Computed values

- TmCo2Si2 [I4/mmm]: r2SCAN meta-GGA K0 166 GPa
- Ag2CuAlSe4 [I-4]: r2SCAN meta-GGA K0 62 GPa
- Pd3P2S8 [P-3m1]: r2SCAN+rVV10 K0 19 GPa [measured: bulk modulus 17 GPa (powder, synchrotron XRD in a diamond anvil cell)]
- Cu5Zn4Te3O18 [C2/c]: r2SCAN meta-GGA K0 135 GPa
- TlYS2 [R-3m]: r2SCAN+rVV10 K0 53 GPa
- InNbF6 [R-3m]: r2SCAN meta-GGA K0 20 GPa
- C4H5N9Zn [P21/c]: r2SCAN+rVV10 K0 16 GPa
- BaPtCuAl [R3m]: r2SCAN meta-GGA K0 65 GPa
- Y2CF [P2/m]: r2SCAN meta-GGA K0 95 GPa
- C9H12Cl2N4 [P-1]: r2SCAN+rVV10 K0 14 GPa
- ErRuSi [Pnma]: r2SCAN meta-GGA K0 146 GPa
- ZrPt7 [I4/mmm]: r2SCAN meta-GGA K0 248 GPa
- CaCu5-type LaCu5: r2SCAN meta-GGA K0 108 GPa
- Li4P4O8N4H4·4H2O [P-1]: r2SCAN meta-GGA K0 36 GPa
- orthorhombic perovskite CaRuO3: r2SCAN meta-GGA K0 194 GPa
- Li5Fe5Si7O24 [P1]: r2SCAN+U K0 54 GPa
- CrV2S6 [P2/c]: r2SCAN+rVV10 K0 36 GPa
- C12H8CuN5S2 [P-1]: r2SCAN+rVV10 K0 14 GPa
- PtSeO3 [P21/m]: r2SCAN+rVV10 K0 35 GPa
- FeOF [P21/c]: r2SCAN+U K0 127 GPa
- VMnFeSi [F-43m]: r2SCAN meta-GGA K0 279 GPa
- Ti5Co4Al [P4/mmm]: r2SCAN meta-GGA K0 150 GPa
- Li2CrF6 [P21/c]: r2SCAN+U K0 57 GPa
- HfOs2 [P63/mmc]: r2SCAN meta-GGA K0 290 GPa
- C12H12Cu2O4S4 [P21/c]: r2SCAN+rVV10 K0 19 GPa
- Ba2PdCu3Ge4 [P-4m2]: r2SCAN meta-GGA K0 62 GPa
- Ba3Rh7P2 [R-3m]: r2SCAN meta-GGA K0 96 GPa
- Y4NiAg [F-43m]: r2SCAN meta-GGA K0 59 GPa
- CaIrZnGe [R3m]: r2SCAN meta-GGA K0 81 GPa
- YGaTeO6 [P-31c]: r2SCAN meta-GGA K0 161 GPa
- YCuSe2 [P2/m]: r2SCAN meta-GGA K0 60 GPa
- MgPd3Al2 [P4/mmm]: r2SCAN meta-GGA K0 133 GPa